DFT results

At the HISS level, the (100) surface of Cs3Ag2Cl3Br2 (I4/mmm) (10.2 Å film) shows a calculated smallest direct gap of 4.605 eV.
Experiment gives bulk BaNb2O6 (C2221) a band gap of 3.84 eV (powder, diffuse reflectance). According to DFT (PBEsol), the (100) face of BaNb2O6 (Pbam, orthorhombic) (12.1 Å film) has a calculated smallest direct gap of 2.989 eV.
According to HSE12, the (110) face of Fr5Br2I3 (C2/m, monoclinic) (5.1 Å film) has a calculated smallest direct gap of 4.477 eV.
At the HISS level, the (11-20) face of Na2Nb2Se3S (P3m1, trigonal) (5.2 Å film) shows a calculated smallest direct gap of 0.993 eV.
At the hybrid DFT (HSE06) level, the (110) face of La2AgP2O (C2/m, monoclinic) (12.1 Å film) shows a calculated smallest direct gap of 1.175 eV.
According to hybrid DFT (HSE06), Li2SrSe2 (P-3m1, trigonal) has a calculated smallest direct gap of 4.121 eV.
When bulk ScVO4 (I41/amd) is measured, the optical gap is 3.49 eV (77 K, lowest band of the luminescence excitation spectrum). At the hybrid DFT (HSE06) level, the (001) face of scheelite-type ScVO4 (I41/a, tetragonal) (5.3 Å film) shows a calculated smallest direct gap of 4.725 eV.
According to DFT (r2SCAN), the (010) surface of MgCd2Hg2Te5 (Imm2) (4.6 Å film) has a calculated smallest direct gap of 1.855 eV.
According to HSEsol, NaLiBe2P2 (P-3m1, trigonal) has a calculated smallest direct gap of 2.681 eV and a hole mass (harmonic mean over directions) of 0.431 m_e.
At the hybrid DFT (HSE06) level, the (100) face of K2MgSnTe4 (I-42m, tetragonal) (12.8 Å film) shows a calculated smallest direct gap of 2.078 eV.
At the DFT (LDA) level, the (11-20) face of CdHgO2 (R-3m, rhombohedral) (7.0 Å film) shows a calculated smallest direct gap of 1.114 eV.
At the HSEsol level, Cs2UO4 (I4/mmm) shows a calculated smallest direct gap of 3.875 eV.
At the HISS level, CuCdAlS3 (Cm, monoclinic) shows a calculated smallest direct gap of 2.499 eV.
Measurements on bulk AgCuS (room-temperature orthorhombic (beta), Cmc21) find a band gap of 1.25 eV (powder, 300 K, diffuse reflectance). At the sX-LDA level, the (100) surface of AgCuS (Pnma) (15.9 Å film) shows a calculated smallest direct gap of 0.864 eV.
At the hybrid DFT (HSE06) level, the (110) face of pyrite-type SiN2 (9.4 Å film) shows a calculated smallest direct gap of 2.128 eV.
According to HSE06@PBE, a thin film exposing the (110) face of ZrO2 (about 7 Å thick, with Hf for the outermost Zr) has a calculated smallest direct gap of 5.248 eV.
At the DFT (LDA) level, BeZn2Se2Te (P3m1) shows a calculated smallest direct gap of 1.122 eV.
According to DFT (PBEsol), Rb2PdP2 (Cmcm, orthorhombic) has a calculated smallest direct gap of 1.071 eV.
At the hybrid DFT (HSE06) level, SnGeSeTe (R3m, rhombohedral) shows a calculated smallest direct gap of 0.410 eV and a hole mass (harmonic mean over directions) of 0.085 m_e.
According to HSE06+D3, a two-dimensional crystal of ZrS2Br2 (C2/m, monoclinic) (3 layers) has a calculated smallest direct gap of 2.482 eV.
At the hybrid DFT (HSE06) level, the (11-20) face of SrHSBr (P63mc, hexagonal) (7.0 Å film) shows a calculated smallest direct gap of 4.287 eV.
At the HSE12s level, the (110) surface of Rb2AgRhCl6 (Fm-3m) (7.0 Å film) shows a calculated smallest direct gap of 2.794 eV.
At the hybrid DFT (HSE06) level, the (101) surface of TlAlPo2 (I4/mcm) (10.7 Å film) shows a calculated smallest direct gap of 1.222 eV.
According to hybrid DFT (HSE06), a (010) film of Cs2Se (about 10 Å thick, with Rb for the outermost Cs) has a calculated smallest direct gap of 2.616 eV.
According to HSE12s, the (11-20) face of FrLuSe2 (R-3m, rhombohedral) (6.2 Å film) has a calculated smallest direct gap of 2.250 eV.
At the HSEsol level, the (010) surface of CsMgTlTe2 (C2/m) (4.7 Å film) shows a calculated smallest direct gap of 2.857 eV.
According to HISS, the (100) surface of CdZn2O3 (I-4m2) (6.6 Å film) has a calculated smallest direct gap of 2.893 eV.
At the hybrid DFT (HSE06) level, the (10-10) face of MgCdZnS3 (P63mc, hexagonal) (10.3 Å film) shows a calculated smallest direct gap of 0.999 eV.
According to HSEsol, the (010) surface of Cd3HgS3Se (Cm) (4.2 Å film) has a calculated smallest direct gap of 2.932 eV.
According to hybrid DFT (HSE06), the (001) surface of Tl2CdGeS4 (I-42m) (9.7 Å film) has a calculated smallest direct gap of 0.472 eV.
According to HISS, the (11-20) face of CaZnPH (P63mc, hexagonal) (4.0 Å film) has a calculated smallest direct gap of 3.275 eV.
According to HSE06+D3, PdSnSe4 (C2/m, monoclinic) has a calculated smallest direct gap of 0.995 eV.